According to PET-MAD-S 1.6 (machine-learned potential), Zn3Hg2S4Se (Imm2) has a V/N of 23 A^3/atom.

According to PET-OMat-S (machine-learned potential), ZrNbB4 (Immm) has a V/N of 10 A^3/atom.

According to MACE-MPA-0 (machine-learned potential), intermetallic LaAuAl3 (I4mm) has a V/N of 21 A^3/atom.

According to PET-MAD-S 1.6+D3(BJ) (machine-learned potential), In3Al5P6As2 (C2) has a V/N of 23 A^3/atom.

At the PET-OMAD-S (machine-learned potential) level, NbO2 (niobium oxide) (C2/m) shows a V/N of 13 A^3/atom. Experimentally, NbO2 (I41/a) has a volume of 11.59 Å³/atom (diffraction).

According to PBE, CdSnHg2Te4 (P4/mmm) has a V/N of 30 A^3/atom.

At the r2SCAN level, Ge5Si (Imm2) shows a V/N of 22 A^3/atom.

According to PBEsol, Sn3GeTeSe3 (Cm) has a V/N of 27 A^3/atom.